Calculated properties

Within LDA, Sn₂Ge₅Si₅ (space group P3m1, No. 156) is found to have an enthalpy of formation of 0.09 eV per atom.
Within GGA-PBEsol, Mn₁₅Co (space group Pm-3m, No. 221) is found to have an average DOS within approximately ±0.4 eV of the Fermi level of 1.691 states/eV per atom, a spin polarisation of the electronic states near the Fermi level of 52.03 % and a maximum spin magnetic moment on a single atom of 1.686 μB.
Within GGA-PBEsol, Fe₃PtNi₈ (space group Pmmm, No. 47) (-1.5% biaxial strain parallel to (001)) is found to have a magnetic moment of 1.13 Bohr magnetons per atom.
In the lab, In0.5Ga0.5N (alloy, wurtzite, P63mc) shows a band gap of 1.75 eV (film, 295 K, optical absorption). Within GGA-PBE, InGaN2 (space group P3m1) is found to have a calculated lowest direct band-gap energy E_dir of 0.148 eV.
Pb₄C₃Ge (space group P3m1, No. 156) was studied in r2SCAN+rVV10+SOC, where its average DOS within approximately ±0.2 eV of the Fermi level equals 0.277 states/eV per atom.
Within PBE+D4, BaLaBi (space group I4/mmm) is found to have an average DOS within approximately ±0.2 eV of the Fermi level of 1.255 states/eV per atom.
Experimentally, LiAlO2 (P41212) has a volume of 10.52 Å³/atom (diffraction). layered α-LiAlO₂ was studied in WC, where its volume per atom equals 8.2 A^3/atom.
PtZnSb₃ (space group I4mm, No. 107) was studied in MACE-MPA-0 (machine-learned potential) (remark: doubtful: it includes the strain energy of another functional's geometry), where its enthalpy of formation equals 0.05 eV per atom.
B2 CoAl (P = 6 GPa) was studied in LDA, where its average DOS within approximately ±0.2 eV of the Fermi level equals 0.361 states/eV per atom, its mean magnitude of the group velocity on the Fermi surface equals 3.171 10⁵ m/s, its orientationally averaged unscreened plasma frequency equals 4.229 eV and its bulk resistivity × MFP, directional mean equals 16.27 10⁻¹⁶ Ω m².
BaSrRuTiO₆ (space group F-43m, No. 216) was studied in r²SCAN, where its average DOS within approximately ±0.2 eV of the Fermi level equals 0.216 states/eV per atom, its spin polarisation of the electronic states near the Fermi level equals -100 % and its maximum spin magnetic moment on a single atom equals 1.430 μB.
MgCdZn₃S₅ (space group R3m, No. 160) was studied in rSCAN, where its harmonic mean of the directional hole effective masses equals 0.605 m_e.
Within GGA-PBEsol, Na₂Mg₂CS (space group P4mm, No. 99) is found to have a Debye temperature Θ_D from the average sound velocity of 424.3 K.
Within GGA-PBE, Hf₅Al₂C₃ (space group R-3m, No. 166) (+1.5% (0001) biaxial strain, out-of-plane dimension fixed) is found to have a calculated E_g of 0.00 eV.
W3MoS8 (space group P-6m2) was studied in rVV10, where its elastic constant C13 equals 12.89 GPa, its elastic constant C33 equals 57.08 GPa, its elastic constant C44 equals 14.18 GPa and its ν (Hill average) equals 0.235.
Within GGA-PBEsol, CdSn2O3 (space group C2/m) (+2.4% uniaxial strain along [010]) is found to have a harmonic mean of the directional hole effective masses of 1.337 m_e.
Within AM05, CuCoNi₂ (space group F-43m, No. 216) is found to have a volume per atom of 10.6 A^3/atom.
Within GGA-PBEsol, In₂Ga₅N₂Sb₅ (space group Cm, No. 8) is found to have a D_calc of 6.654 g/cm3, a mean nearest-neighbour distance of 2.418 angstrom, an a-axis lattice constant of 18.70 angstrom, a b of 3.035 angstrom, a unit cell dimension c of 11.13 angstrom and an angle between the a and c axes of the conventional cell of 106.2 deg.
In experiments on ZrTe2 (CdI2 type, P-3m1) at ambient pressure, a = 3.95 Å. In experiments on ZrTe2 (P-3m1) at ambient pressure, the density is 6.38 g/cm³. ZrTe₂ (space group P-3m1, No. 164) (P = 4 GPa) was studied in PBE+D3(BJ), where its a-axis lattice constant equals 3.762 angstrom, its unit cell dimension c equals 6.366 angstrom, its D_calc equals 7.375 g/cm3, its mean nearest-neighbour distance equals 2.852 angstrom, its distance from zirconium to the closest atom in its first coordination shell equals 2.852 angstrom and its d_max from Zr to its first coordination shell equals 2.852 angstrom.
Within LDA, InGaSb₂ (space group Cm, No. 8) is found to have a volume per atom of 31.1 A^3/atom.
Within LDA, BiNbSe₄ (space group P-6m2, No. 187) is found to have a volume per atom of 23.8 A^3/atom.
CuAuGa₂Se₄ (space group I-4, No. 82) was studied in SevenNet-l3i5 (machine-learned potential), where its G_Hill equals 16.54 GPa, its Young's modulus (Voigt–Reuss–Hill average) equals 45.22 GPa, its elastic constant C11 equals 72.63 GPa, its elastic constant C12 equals 49.57 GPa, its elastic constant C13 equals 49.02 GPa and its elastic constant C33 equals 70.63 GPa.
NiSi (space group Pmmn) (-3% uniaxial strain along [001]) was studied in MS2, where its average DOS within approximately ±0.2 eV of the Fermi level equals 0.252 states/eV per atom, its mean magnitude of the group velocity on the Fermi surface equals 6.072 10⁵ m/s, its strain-induced change in total energy equals 14.02 meV atom⁻¹ and its σ_uniaxial (tensile > 0) equals -14.00 GPa.
SnSi₃ (space group P-4m2, No. 115) was studied in r²SCAN, where its lowest optical-branch frequency at the BZ center (negative for an imaginary mode) equals 109.8 cm-1.
WMo₃N₂ (space group C2/m, No. 12) (+1% biaxial strain parallel to (010)) was studied in r²SCAN, where its a-axis lattice constant equals 9.287 angstrom, its b equals 4.214 angstrom, its unit cell dimension c equals 8.488 angstrom, its D_calc equals 11.23 g/cm3, its mean nearest-neighbour distance equals 2.120 angstrom and its distance from nitrogen to the closest atom in its first coordination shell equals 2.113 angstrom.